Computed values

[r²SCAN] PdAs2 (space group C2/c): mean electron mass = 0.21 electron masses
[PBEsol] Ta2Ti2CN3 (space group Cm): energy of formation = -1.24 eV per atom
[PBE] hexagonal BaVSe3 (space group P6_3/mmc), (0001) biaxial strain, ε = +3%: lattice constant a = 7.226 Å, lattice constant c = 5.913 Å, density = 5.281 g/cm³, mean distance to the nearest neighbour = 2.745 Å, shortest distance from Ba to its first shell of neighbours = 3.613 Å, longest distance from Ba to its first shell of neighbours = 3.639 Å [experimental value: unstrained BaVSe3 (P63/mmc): a = 6.999, c = 5.862 Å (295 K)]
[r²SCAN] ordered CdS0.5Te0.5 (space group P4/mmm): lowest optical phonon at the zone centre (negative if imaginary) = -61.53 cm⁻¹